GFN1-xTB (tight binding) predicts that hcp Ru [P63/mmc] (+0.75% biaxial strain in the (0001) plane) has a strain energy per atom of 2.526 meV/atom and an average in-plane stress (tensile positive) of 3.301 GPa.
DFT (LDA) predicts that spinel Y2CdS4 (-3% biaxial strain in the (001) plane) has a hole effective mass (harmonic mean over directions) of 0.450 m_e, a strain energy per atom of 10.20 meV/atom and an average in-plane stress (tensile positive) of -2.289 GPa.
DFT-PBE gives kesterite-type Cu2ZnSnS4 (+1% uniaxial strain along [001]) a volume of 20.7 Å^3/atom. Experimentally, unstrained Cu2ZnSnS4 (I-4) has a volume of 20.02 Å³/atom (293 K, diffraction).
DFT-PBEsol predicts that Ta2O5 [Cmmm, no. 65] (+0.75% uniaxial strain along [010]) has a volume of 13.9 Å^3/atom. In experiments on unstrained Ta2O5 (Pmmm), the volume is 12.73 Å³/atom (diffraction).
MACE-MPA-0+D3(BJ) (machine-learned potential) predicts that 4H-ZnS (-0.8% biaxial strain in the (0001) plane) has a volume of 19.3 Å^3/atom. When unstrained ZnS (4-layer polytype, P63mc) is measured, the volume is 19.81 Å³/atom (diffraction).
DFT-r2SCAN predicts that ScAlN2 [Cm, no. 8] has a volume of 12.1 Å^3/atom.
DFT-PBE gives MgZnSe2 [P63mc, no. 186] an incompressibility of 50 GPa.
PET-MAD-S 1.6 (machine-learned potential) predicts that PtNiGe2 [Pmc21, no. 26] (+2.4% biaxial strain in the (001) plane) has a strain energy per atom of 5.655 meV/atom and an average in-plane stress (tensile positive) of 2.304 GPa.
DFT-PBEsol predicts that SnGe [P63/mmc, no. 194] has a DOS(EF) of 0.572 states/eV per atom and a relative energy vs. the sphalerite-type polymorph of 120.3 meV/atom.
WC predicts that ScInGaN3 [Imm2, no. 44] (+2.4% biaxial strain in the (001) plane) has a theoretical electronic band gap of 1.11 eV.
DFT-HSE06 predicts that a free-standing 2D crystal of CrMoO6 (+0.5% biaxial strain in its plane) has a theoretical direct band gap of 2.812 eV.
RPBE gives a free-standing 2D crystal of WTe2 a theoretical direct band gap of 0.992 eV.
DFT-PBE predicts that Sn2LaTaO6 [Pmm2, no. 25] has a CBM effective mass of 0.39 m_e.
DFT-r2SCAN gives a sheet of NbWS2Se2 a N(E) within ~0.2 eV of EF of 0.442 states/eV per atom.
DFT-PBE predicts that GaAlNSb [Pmm2] has a heat of formation of -0.14 eV per atom.
DFT (LDA) predicts that ε-InSe [P-6m2, no. 187] (-1.6% biaxial strain in the (0001) plane) (remark: without LO-TO splitting) has a highest phonon wavenumber at q = 0 (without LO–TO splitting) of 237 cm⁻¹. Experiment gives unstrained InSe (P-6m2) a highest zone-centre phonon of 226 cm⁻¹ (Raman scattering).
DFT-PBE gives Pb2AlTaO6 [P4/mmm, no. 123] a volume of 12.6 Å^3/atom.
PET-OMat-S (machine-learned potential) predicts that CoNiSn2 [Pnnm, no. 58] (remark: without LO-TO splitting) has a highest phonon wavenumber at q = 0 (without LO–TO splitting) of 241 cm⁻¹.
DFT (LDA) predicts that InNbO4 [P-4m2, no. 115] has a theoretical direct band gap of 2.322 eV.
rev-vdW-DF2 predicts that InGaSbCl [P3m1, no. 156] (at 3 GPa) has a volume of 23.7 Å^3/atom.
DFT (LDA) gives Cu2InAlO4 [C2/m, no. 12] a volume of 11.5 Å^3/atom.
DFT-r2SCAN gives YSc2N3 [Cmcm, no. 63] a volume of 12.5 Å^3/atom.
DFT-PBE predicts that RhIrO4 [Pmn21, no. 31] (+0.75% uniaxial strain along [100]) has a N(E) within ~0.4 eV of EF of 0.506 states/eV per atom.
DFT (LDA) predicts that TiTaN2 [P-6m2] (at 8 GPa) has a N(E) within ~0.2 eV of EF of 0.416 states/eV per atom and an average vF of 4.039 10⁵ m/s.